{"formula": "TiMn12", "sg": "P-4m2", "xc": "DFT (r2SCAN)", "volume per atom [Å3/atom]": 15}
{"formula": "VMnAl", "sg": "P3m1", "xc": "DFT (r2SCAN)", "volume per atom [Å3/atom]": 14}
{"formula": "ZrTi2InC", "sg": "P4/mmm", "xc": "DFT (r2SCAN)", "volume per atom [Å3/atom]": 17}
{"formula": "FeSbO2Br", "sg": "P21", "xc": "r2SCAN+U+rVV10", "volume per atom [Å3/atom]": 17}
{"formula": "Na3CoO2", "sg": "P42/mnm", "xc": "DFT (r2SCAN)", "volume per atom [Å3/atom]": 17}
{"formula": "Ti2Pt3Cu3", "sg": "R32", "xc": "DFT (r2SCAN)", "volume per atom [Å3/atom]": 14}
{"formula": "BaTi12S16", "sg": "Cm", "xc": "DFT (r2SCAN)", "volume per atom [Å3/atom]": 18}
{"formula": "CsZn2Br5", "sg": "P21/m", "xc": "r2SCAN+rVV10", "volume per atom [Å3/atom]": 32}
{"formula": "BaThN2", "sg": "P63/mmc", "xc": "DFT (r2SCAN)", "volume per atom [Å3/atom]": 20}
{"formula": "MgIn2Bi2", "sg": "Cm", "xc": "r2SCAN+rVV10", "volume per atom [Å3/atom]": 30}
{"formula": "Na4Sr3As4", "sg": "Immm", "xc": "r2SCAN+rVV10", "volume per atom [Å3/atom]": 25}
{"formula": "TlSbF4", "sg": "P21/c", "xc": "DFT (r2SCAN)", "volume per atom [Å3/atom]": 18, "lab value": "volume 18.04 Å³/atom (diffraction)"}
{"formula": "LaY3Ga2", "sg": "Pmc21", "xc": "DFT (r2SCAN)", "volume per atom [Å3/atom]": 28}
{"formula": "Ba2Pt3AgSi4", "sg": "P-4m2", "xc": "DFT (r2SCAN)", "volume per atom [Å3/atom]": 20}
{"formula": "Ca2YPt4Ga3", "sg": "P-4m2", "xc": "DFT (r2SCAN)", "volume per atom [Å3/atom]": 20}
{"formula": "TiMnRh2", "sg": "P4/mmm", "xc": "DFT (r2SCAN)", "volume per atom [Å3/atom]": 14}
{"formula": "ScPd6In", "sg": "P4/mmm", "xc": "DFT (r2SCAN)", "volume per atom [Å3/atom]": 16}
{"formula": "LaSi3", "sg": "P63/mmc", "xc": "DFT (r2SCAN)", "volume per atom [Å3/atom]": 20}
{"formula": "BaSrSn2Sb", "sg": "Imm2", "xc": "r2SCAN+rVV10", "volume per atom [Å3/atom]": 36}
{"formula": "Nb8PdGe2Sb4", "sg": "I-42m", "xc": "DFT (r2SCAN)", "volume per atom [Å3/atom]": 19}
{"formula": "BaHCl3", "sg": "P21/c", "xc": "r2SCAN+rVV10", "volume per atom [Å3/atom]": 25}
{"formula": "Mn2FeTa6O18", "sg": "C2/m", "xc": "r2SCAN+U", "volume per atom [Å3/atom]": 12}
{"formula": "TbRu2Ge2", "sg": "I4/mmm", "xc": "DFT (r2SCAN)", "volume per atom [Å3/atom]": 18, "lab value": "volume 17.55 Å³/atom (diffraction)"}
{"formula": "NiPd5Au2", "sg": "Pbam", "xc": "DFT (r2SCAN)", "volume per atom [Å3/atom]": 15}